Simulation summary

## PbSi5C6 (P3m1)
PBEsol results
volume: 11.5 Å³ per atom

## A15 Zr3Au
vdW-DF-cx results
volume: 20.4 Å³ per atom
expt.: volume 20.64 Å³/atom (diffraction)

## Cs4SeS4 (P-43m), under biaxial strain of +3% in the (111) plane
PBEsol results
volume: 37.9 Å³ per atom

## Fe5Ni (P-6m2)
PBE results
remark: doubtful
volume: 10.5 Å³ per atom